Computed values

Compound & Symmetry & observed & Functional & Result \\
\hline
BaPbZr$_{2}$O$_{6}$ & R3, rhombohedral & - & HSE06 hybrid DFT & formation energy per atom -2.97 eV atom⁻¹ \\
ZrCl$_{3}$ & P2$_{1}$/m, monoclinic & ZrCl3 (C2/m): volume = 40.84 Å³/atom (diffraction) & r2SCAN+D4 & volume per atom 24.9 Å³ per atom \\
BiSb(BO$_{3}$)$_{2}$ & Pc, monoclinic & - & r2SCAN meta-GGA & net spin moment 0.00 Bohr magnetons per atom \\
K$_{3}$VF$_{6}$ & R$\bar{3}$m, rhombohedral & - & r2SCAN+U & ρ$_{calc}$ 2.67 g/cc; E$_{hull}$ (compound itself excluded from the hull) 21 meV/atom \\